Calculated properties

| compound | space group | method | volume per atom [Å^3/atom] | measured |
|---|---|---|---|---|
| Sr2Ir6TlGe2Si2As2 | I4/mmm | r²SCAN | 19.6 | - |
| Cu6Al5IrTe12 | I-4, no. 82 | r2SCAN+rVV10 | 26.7 | - |
| WMo2Se2S12 | P312, no. 149 | HSE06+D3 | 23.1 | - |
| Co2MnN3 | Imm2 | r²SCAN | 10.0 | - |
| RhPdAuIn2 | Pmc21, no. 26 | r2SCAN+rVV10 | 16.9 | - |
| Y3As2O | P4/nmm, no. 129 | r²SCAN | 21.7 | - |
| Ca3Zn3Te2O12 | Ia-3d | r2SCAN+rVV10 | 12.3 | volume 12.60 Å³/atom (diffraction) |
| CsRh10Al8Te2 | P4/mmm, no. 123 | PBEsol | 16.4 | - |
| AgCuBeGeS4 | I-4, no. 82 | r²SCAN | 18.5 | - |
| MgIrGe | Pnma, no. 62 | r²SCAN | 16.3 | - |
| Rb2BaO2 | P-3m1, no. 164 | r²SCAN | 25.8 | - |
| BeB12H12 | I4/mcm, no. 140 | r²SCAN | 12.0 | - |
| Zr4Pt13Au3 | C2/m, no. 12 | r²SCAN | 16.4 | - |
| NaAgF2 | R-3m | r²SCAN | 13.2 | - |
| KSc2AsS2 | P-3m1, no. 164 | r2SCAN+rVV10 | 22.0 | - |
| La2Al2B9 | I4/mmm | PBEsol | 12.0 | - |